First-principles data

Formula & Symmetry & Functional & Result & lab value \\
\hline
CsCl-type LaAg & Pm-3m & PBE0 & lattice constant a 3.839 angstrom & a = 3.79 Å (CsCl type) \\
Rh$_{3}$Th & Pm-3m & r2SCANh & lattice constant a 4.092 angstrom & a = 4.139 Å (diffraction) \\
Nb$_{5}$Ge$_{3}$ & I4/mcm & revTPSS & lattice constant a 10.135 angstrom; cell parameter along the c axis 5.104 angstrom & a = 10.146, c = 5.136 Å (W5Si3 type) \\
Os$_{4}$CeP$_{12}$ & Im-3 & HSE06+D3 & lattice constant a 7.963 angstrom & a = 8.063 Å (filled skutterudite, LaFe4P12 type) \\
SnPtHf & F-43m & GGA-PBEsol & lattice constant a 6.306 angstrom & a = 6.31 Å (diffraction) \\
Ag$_{3}$Ba$_{4}$Ge$_{20}$ & Pm-3n & rev-vdW-DF2 & lattice constant a 10.910 angstrom & a = 10.847 Å (clathrate type I, 298 K) \\
vacancy-ordered double perovskite Rb2SnBr6 & Fm-3m & r2SCAN+rVV10 & lattice constant a 10.588 angstrom & a = 10.678 Å (powder X-ray diffraction) \\
spinel iron thiochromite & Fd-3m & revPBE & lattice constant a 9.998 angstrom & a = 9.981 Å (daubreelite, powder) \\
Mn$_{2}$BaP$_{2}$ & I4/mmm & r2SCAN meta-GGA & lattice constant a 4.038 angstrom; cell parameter along the c axis 13.079 angstrom & a = 4.038, c = 13.065 Å (ThCr2Si2-type tetragonal, 300 K, powder XRD) \\
BiAgP$_{2}$S$_{6}$ & P-1 & r2SCAN+D4 & lattice constant a 6.408 angstrom; b lattice parameter 7.187 angstrom; cell parameter along the c axis 9.629 angstrom; unit cell angle ∠(b, c) 92.55 deg; beta 90.99 deg; γ 95.22 deg & a = 6.383, b = 7.144, c = 9.537 Å (single crystal, 298 K, single-crystal X-ray diffraction, on the paper's own axes) \\
Zn$_{3}$P$_{2}$S$_{8}$ & P-4n2 & r2SCAN meta-GGA & lattice constant a 7.833 angstrom; cell parameter along the c axis 9.096 angstrom & a = 7.823, c = 9.053 Å (diffraction) \\
LiF (lithium fluoride) & - & vdW-DF3-opt2 & lattice constant a 4.014 angstrom & a = 4.01 Å \\